Simulation summary

| Crystal | Space group | Case | measured | Theory | Remark | Result |
|---|---|---|---|---|---|---|
| Pt3CoFe2 | Cmmm, no. 65 | at 5 GPa | - | vdW-DF2 | - | density of states within about 0.4 eV of the Fermi level 0.978 states/eV per atom; spin polarisation near the Fermi level -37.82 %; largest spin moment on one atom 2.853 μB |
| Ni6Pt2FeMn3 | Pmm2, no. 25 | - | - | r2SCAN meta-GGA | - | volume 12.3 Å³ per atom |
| brookite TiO2 | - | +0.75% biaxial strain in the (001) plane | unstrained TiO2 (Pbca): volume 10.72 Å³/atom (diffraction) | r2SCAN meta-GGA | - | volume 10.9 Å³ per atom |
| In8Co | P-62m, no. 189 | -1.5% biaxial strain in the (0001) plane | - | PET-OMat-S (machine-learned potential) | - | energy relative to the unstrained cell 1.527 meV/atom; mean in-plane stress, positive in tension -0.751 GPa |
| SnCo6Hf | P4/mmm, no. 123 | - | - | DFT (PBEsol) | - | volume 12.4 Å³ per atom |
| CuPt2Zr | I4/mmm, no. 139 | - | - | SevenNet-0 (machine-learned potential) | without LO-TO splitting | highest zone-center phonon frequency 170 cm⁻¹ |
| alpha-Ta2C | P-3m1, no. 164 | - | - | DFT (PBEsol) | - | elastic constant C33 523.9 GPa; elastic constant C44 138.2 GPa; Poisson's ratio (Hill average) 0.267; longitudinal speed of sound in a polycrystal 5.577 km/s; transverse speed of sound in a polycrystal 3.145 km/s; elastic Debye temperature 436.0 K |
| rock salt CdS | - | - | CdS (P63mc): band gap 2.42 eV | HSE06 hybrid DFT | - | computed smallest direct gap 2.972 eV |